First-principles data

A (10-10) thin film of InAs (thickness ~8 Å, Sb replacing the outermost As atoms) was studied in PW91, where its electron affinity equals 4.03 eV.
Within HSE06, the (0 1 0) surface plane of ordered Hf0.5Ti0.5S2 (Cmmm, #65) (12.6 Å thick) is found to have an electron affinity of 5.98 eV.
A two-dimensional crystal of orthorhombic GeSe (number of layers: 3) was studied in LDA, where its electron affinity equals 3.92 eV. As measured, GeSe (Pnma) has an electron affinity of 4.27 eV (ionisation energy less the band gap).
Within PBEsol, a (100) thin film of ZrO2 (thickness ~10 Å, S replacing the outermost O atoms) is found to have an electron affinity of 5.26 eV.
The (0 0 1) surface plane of rocksalt MgO (8.5 Å thick) was studied in HSE06@PBE, where its electron affinity equals 1.48 eV. When MgO (Fm-3m) is measured, the electron affinity is 1 eV.
The (0 1 0) surface plane of TiO2 (Pnma, #62) (7.5 Å thick) was studied in r2SCAN, where its electron affinity equals 4.42 eV. In experiments on TiO2 (rutile, P42/mnm), the electron affinity is 4 eV (single crystal, vacuum-reduced n-type, derived using Au work function 4.9 eV, Au Schottky barrier height).
A sheet of Ga2SeS (P3m1) (3 layers) was studied in HSE06@PBE (remark: doubtful), where its electron affinity equals 3.79 eV.
The (0 0 1) surface plane of scheelite-type WBaO4 (I4_1/a, #88) (6.5 Å thick) was studied in HSE06@PBE, where its electron affinity equals 1.68 eV.
A two-dimensional crystal of Ga3SeS2 (C2/m, #12) (number of layers: 3) was studied in RPBE+D4, where its electron affinity equals 3.66 eV.
Arsenic at the selenium position (site 3 of 3) in a sheet of ordered In0.5Ga0.5Se0.75Te0.25 (with 8.33% arsenic) was studied in HSE06+D3(BJ) (remark: doubtful), where its electron affinity equals 5.36 eV.
A two-dimensional crystal of Zr2HfSe6 (R-3, #148) (1L) was studied in PBE, where its electron affinity equals 5.13 eV.
Within LDA, a two-dimensional crystal of ordered Hf0.5Ti0.5AsBr (Pm, #6) (1L) (remark: doubtful) is found to have an electron affinity of 3.70 eV.
A two-dimensional crystal of 1T-PtSe2 (1L) was studied in LDA, where its electron affinity equals 4.69 eV.
The (0 1 0) surface plane of GaAl2In3N6 (Cm, #8) (5.0 Å thick) was studied in PBE+D3, where its electron affinity equals 4.38 eV.
Within PBE, the (0 0 1) surface plane of GaCsS2-mC16 (11.0 Å thick) is found to have an electron affinity of 2.59 eV.
The (1 0 0) surface plane of t-HfO2 (7.1 Å thick) was studied in vdW-DF-cx, where its electron affinity equals 2.09 eV. In experiments on HfO2 (phase not stated), the electron affinity is 2.5 eV.
Within HSE06@PBE, the (0001) surface plane of GaInO3 (R-3, #148) (18.8 Å thick) is found to have an electron affinity of 4.23 eV.
Within PBEsol, the (1 1 0) surface plane of rocksalt PbTe (Fm-3m, #225) (11.4 Å thick) is found to have an electron affinity of 4.30 eV. As measured, PbTe (cubic, Fm-3m) has an electron affinity of 4.6 eV (298 K).
Within LDA, a two-dimensional crystal of BiSbSeTe2 (R3m, #160) (1L) (remark: doubtful) is found to have an electron affinity of 4.42 eV.
The (10-10) surface of wurtzite CdS (P63mc) (18.1 Å film) was studied in PBE0@PBE, where its electron affinity equals 4.12 eV. Experiment gives CdS (P63mc) an electron affinity of 4.5 eV.
The (1 1 0) surface plane of tetragonal SiS2 (6.0 Å thick) was studied in PBE+D3(BJ), where its electron affinity equals 4.47 eV.
Within PBEsol, the (11-20) surface plane of LuLaO3 (P3m1, #156) (3.7 Å thick) is found to have an electron affinity of 1.62 eV.
The (0 1 0) surface plane of Ge2N2O (Cmc2_1, #36) (8.8 Å thick) was studied in HSE06@PBE, where its electron affinity equals 4.59 eV.
A sheet of GaNbS2Se2 (Pm) (2 layers) was studied in r2SCAN+rVV10 (remark: doubtful: the smearing may have much effect on the result), where its electron affinity equals 5.45 eV.
Within HSE06@PBE, the (0 1 0) surface plane of ZnHgCdTe3 (Imm2, #44) (9.2 Å thick) is found to have an electron affinity of 3.84 eV.
Within PBE+D3(BJ), a two-dimensional crystal of Ga5InSe6 (Cm, #8) (1L) is found to have an electron affinity of 3.93 eV.
The (001) surface of Ca3In2As4 (Pnnm) (8.7 Å film) was studied in PBEsol, where its electron affinity equals 3.66 eV.
Within PBEsol, the (11-20) surface of BiSb (R3m) (6.6 Å film) is found to have an electron affinity of 4.15 eV.
A neutral selenium monovacancy (site 2 of 3) in a sheet of Sb2Se3 (simulation box of 30 atoms) was studied in HSE06@PBE (remark: doubtful), where its electron affinity equals 4.22 eV.
The (11-20) surface plane of ScH2Cl (P6/mmm, #191) (7.1 Å thick) was studied in LDA, where its electron affinity equals 4.64 eV.
The (1 1 0) surface plane of ordered Sn0.5Ge0.5O2 (I4_1md, #109) (7.0 Å thick) was studied in HSE06@PBE, where its electron affinity equals 6.14 eV.
Within PBEsol, the (11-20) surface plane of ordered CdS0.5Te0.5 (R3m, #160) (8.9 Å thick) is found to have an electron affinity of 4.27 eV.